r2SCAN+rVV10 predicts that a Pd_i center in HgCd4Te5 (space group R3m) has a binding energy of one added Pd atom of -0.60 eV, a volume that one added Pd atom takes up of -0.3 Å³ and a change of the cell's net moment with one Pd atom added of 0.00 μB.
r2SCAN+U+rVV10 gives Mg8Mn3O11 (space group R-3m) a magnetic moment of 0.0 μB per atom.
r2SCANh gives Al7AsTe16O44 (space group P1) a volume of 14 Å³ per atom.
r²SCAN predicts that Gd8Al7MoO24 (space group P-1) (remark: the magnetic order is undecided) has a largest atomic moment of 6.86 μB, a magnetisation of 1.45 T and a lead of parallel spins over the best other order of -16 meV per magnetic atom.
RPBE gives the (100) surface of PdAs2 (space group Pa-3) an adsorption energy of O by RPBE of 1.35 eV, an adsorption energy of CO by RPBE of -0.12 eV and an adsorption energy of O less that of CO by RPBE of 1.465 eV.
r²SCAN gives Ga7WSi8O28 (space group P1) (remark: the magnetic order is undecided) a largest atomic moment of 1.26 μB, a magnetisation of 0.07 T and a lead of parallel spins over the best other order of 0.0 meV per magnetic atom.
r²SCAN gives the (102) SrMgO2 surface (space group Pnma) a surface energy of 1.1 J/m².
r2SCAN+rVV10 predicts that AgBi4Te7 (space group P-3m1) has a density of 7.70 g/cm³, an energy above competing phases of 27 meV/atom, a cohesive energy of 2.76 eV/atom and a states at Fermi level of 0.56 per eV per atom.
In the lab, AgGaSnSe4 (tetragonal) shows a band gap of 1.7 eV. HSE06 predicts that AgGaSnSe4 (space group I-4) has a computed band gap of 1.8 eV.
r²SCAN gives CaPt5As (space group P4/mmm) a formation energy of -0.5 eV per atom.
r²SCAN gives KNa2GdBr6 (space group R3) (remark: the magnetic order is undecided) a magnetic moment of 0.7 μB per atom.
HSE06 predicts that Gd3ScO6 (space group Cmc21) has a computed least direct gap of 5.23 eV.
HSE06 predicts that WTe4Cl6 (space group C2/c) has a computed band gap of 0.8 eV.
r2SCAN+rVV10 predicts that the (10-10) Ba3MgSb2O9 surface (space group P63/mmc) has a surface energy of 1.3 J/m².
Experiment gives Sr2ZnMoO6 (I4/m) a band gap of 2.7 eV (powder, diffuse reflectance). DD-r2SCANH with spin-orbit coupling predicts that tetragonal Sr2ZnMoO6 has a computed band gap of 4.2 eV.
r2SCAN, against HSE06's band edges gives a Ga_i center in ferroelectric orthorhombic ZrO2 a defect's donor level, below the conduction-band bottom of 1.13 eV, a defect's acceptor level, above the valence-band top of 4.37 eV and a defect's deepest level, from the nearer band edge of 1.80 eV.
r2SCAN+rVV10 gives Ca3SnTe4 (space group R-3m) a volume of 32 Å³ per atom.
r2SCAN+rVV10 gives the (101) CsY3O5 surface (space group Pnma) an ionization energy of 3.8 eV.
RPBE gives the (001) MgAg6Zn6 surface (space group Immm) (remark: on the MgAg4 side of (001), with the saddle 0.99 eV below the gas) a barrier to splitting gaseous O2 in RPBE of 0.00 eV.
r²SCAN predicts that the (20-21) ScWSi surface (space group P-62m) has a surface energy of 2.0 J/m².
r2SCAN+rVV10 gives Li2Ga7 (space group Cm) a computed band gap of 0.2 eV.
r2SCAN+rVV10 gives SiP (space group P63/mmc) a magnetic moment of 0.0 μB per atom.
LDA gives In2Bi (space group P63/mmc) a formation energy of 0.0 eV per atom.
r²SCAN gives the (11-2) SrSiP2 surface (space group C2/c) a surface energy of 0.8 J/m².